DFT results

Calculations on a (112̄2)-oriented surface of hexagonal LaSm₂Th₄N₇ (space group P6₃/mmc) with r2SCAN meta-GGA yield a surface formation energy of 1.66 J m-2.
With r2SCAN meta-GGA, we obtain for monoclinic NaY₂Mg₂AsS₄ (space group C2/m) a net magnetic moment μ of 0.00 μB per atom.
Calculations on orthorhombic Hg₃Te₂S (space group Imm2) with r2SCAN+rVV10 yield a net magnetic moment μ of 0.00 μB per atom.
Calculations on tetragonal Sc₂GeSe₂ (space group P4/nmm) with r2SCAN meta-GGA yield an E_form of -1.52 eV/atom.
With derived from displacements and Berry phases for the dielectric response (r2SCAN+U), we obtain for triclinic Na₄Cu₂TiSnO₈ (space group P1̄) a frequency of the softest polar mode of 134 cm-1.
Calculations on monoclinic Ag₂MgSiTe₄ (space group Pc) with r2SCAN meta-GGA yield a r2SCAN-BTE κ_l ∥ a at room temperature of 0.82 W m⁻¹ K⁻¹, a component of the lattice thermal conductivity tensor along b at room temperature (DFT-r2SCAN, BTE) of 0.73 W m⁻¹ K⁻¹, a c-axis κ_lat at room temperature from first-principles Boltzmann transport (r²SCAN) of 0.88 W m⁻¹ K⁻¹, a phonon mean-free-path at a normalised accumulated thermal conductivity of 0.5 at room temperature (Peierls–Boltzmann equation, r²SCAN) of 66.2 nm, a r2SCAN-BTE orientationally averaged lattice thermal conductivity at room temperature in the isotopically pure limit of 0.82 W m⁻¹ K⁻¹ and a 4ph share of heat-carrying phonon scattering at room temperature in r2SCAN of 25 %.
With r2SCAN+U, we obtain for monoclinic Cu₂MgNb₂O₈ (space group C2/m) a net magnetic moment μ of 0.00 μB per atom.
Calculations on orthorhombic CaMgCd₂O₄ (space group Pmn2₁) with r2SCAN, of the electrons alone, at long wavelengths yield a n_max − n_min of 0.032 and a refractive index of 1.944.
Calculations on orthorhombic YSnRuO₆ (space group Pna2₁) with r2SCAN meta-GGA yield a largest local moment of 1.49 μB, a spontaneous magnetization of 0.00 T and an energy of the lowest non-ferromagnetic order relative to the ferromagnetic state of -37 meV per magnetic atom.
With r2SCAN meta-GGA, we obtain for PdSb (space group I4/m) (no spin) a mean atomic volume of 22.7 Å³/atom. In experiments on PdSb (P63/mmc), the volume is 20.10 Å³/atom (diffraction).
Calculations on tetragonal Li₄CuZnSi₂ (space group P4̄m2) with DFT (PBEsol) yield a bulk elastic modulus of 68 GPa.
With r2SCAN+rVV10, we obtain for a (21̄1̄3)-oriented surface of rhombohedral Sn₃GeO₄ (space group R3) (remark: may be polar) a surface formation energy of 0.82 J m-2.
With r2SCAN meta-GGA, we obtain for BaPb2 (space group P-3m1) a modulus of elasticity in shear of 17 GPa and a modulus of elasticity in tension of 43 GPa.
Calculations on Ni5Al6O14 (space group P-1) with r2SCAN meta-GGA yield a modulus of elasticity in shear of 110 GPa and a modulus of elasticity in tension of 280 GPa.
Calculations on NbBO4 (space group I41/a) with MPB, on r2SCAN with the gap of HSE06 yield a minimum wavelength for anomalous GVD in a waveguide of 614 nm.
With r2SCAN meta-GGA, we obtain for a (123̄5)-oriented surface of rhombohedral Na₆LiSc₁₄As₇S₁₄ (space group R3̄) a surface formation energy of 0.69 J m-2.
Calculations on the (10-2) surface of Sr7Ge5N4 (space group P21/m) with r2SCAN+rVV10 yield a surface formation energy of 0.97 J m-2.
With r2SCAN meta-GGA, we obtain for a (110)-oriented surface of cubic TbTeF (space group P2₁3) a surface formation energy of 0.50 J m-2.
Calculations on hexagonal Mo₂Ga₂C (space group P6₃/mmc) with r2SCAN meta-GGA yield an electron–phonon coupling constant times mean square phonon energy (r2SCAN, including any spin–orbit correction) of 403 meV² and an α²F-weighted log-average phonon energy from r2SCAN, including any correction for SOC of 23.3 meV.
Calculations on rutile-type chromium dioxide with r2SCAN meta-GGA yield an E_form of -2.19 eV/atom. In the lab, it shows a formation enthalpy of -598 kJ/mol, or -2.066 eV/atom (298 K).
Calculations on monoclinic Al₈Ti₈Ta₅Nb₃O₄₈ (space group Cm) with r2SCAN meta-GGA yield a mean atomic volume of 10.3 Å³/atom.
Calculations on trigonal Sc₄MgB₄N₃ (space group P3̄m1) (spin-orbit: if heavy) with r2SCAN meta-GGA yield an electrical resistivity due to phonon scattering at room temperature in the direction of highest conductivity (r²SCAN plus any spin-orbit coupling correction) of 22.29 μΩ cm, a ρ_max/ρ_min over directions (r2SCAN, SOC-corrected where applicable) of 1.72, a phonon-limited resistivity at 77 K from the Ziman formula (r2SCAN, including any spin-orbit correction) of 0.80 μΩ cm, a phonon-limited temperature coefficient of resistivity α (300 K) of 0.553 % per K, a Drude relaxation time at room temperature (r2SCAN, with any spin-orbit correction) of 19.9 fs and a plasma frequency (r2SCAN, with any SOC correction) of 3.08 eV.
With r2SCAN meta-GGA, we obtain for orthorhombic KAgZn₂As₂Se₆ (space group I222) (temperature: 300) a c-axis κ_lat at room temperature from first-principles Boltzmann transport (r²SCAN) of 0.56 W m⁻¹ K⁻¹.
Calculations on hexagonal WTeSe (space group P6₃mc) with r2SCAN+rVV10 yield a modulus of elasticity in shear of 36 GPa and a modulus of elasticity in tension of 86 GPa.
Calculations on Zn4Sb2Te3 (space group P-4m2) with r2SCAN+rVV10 yield a mean atomic volume of 29.8 Å³/atom.
Calculations on a (100)-oriented surface of cubic nickel diphosphide (space group Pa3̄) (without spin polarization) with r2SCAN meta-GGA yield a WF of 4.97 eV.
With r2SCAN meta-GGA, we obtain for rhombohedral Mg₇Sn₂Bi₂ (space group R3̄m) a modulus of elasticity in shear of 23 GPa and a modulus of elasticity in tension of 59 GPa.
With r2SCAN meta-GGA, we obtain for Sn3W2O9 (space group P63/m) a crystallographic density D_x of 5.24 g/cc and an atomization energy per atom of 5.53 eV/atom.
With r2SCAN+rVV10, we obtain for cubic Cs₂NdIO₆ (space group Fm3̄m) a mean atomic volume of 16.0 Å³/atom.
Calculations on orthorhombic SrCu₂Al₂Si (space group Cmmm) with r2SCAN meta-GGA yield a line resistivity at 8 nm linewidth and 300 K (square cross-section, r2SCAN) of 25.9 μΩ cm.
With HSE06 hybrid DFT, we obtain for monoclinic Be₂In₂Si₂O₇ (space group Pc) a theoretical bandgap of 2.95 eV.
Calculations on monoclinic Gd₂MnIrB₄ (space group P2₁/m) with r2SCAN+rVV10 yield a mean atomic volume of 12.5 Å³/atom.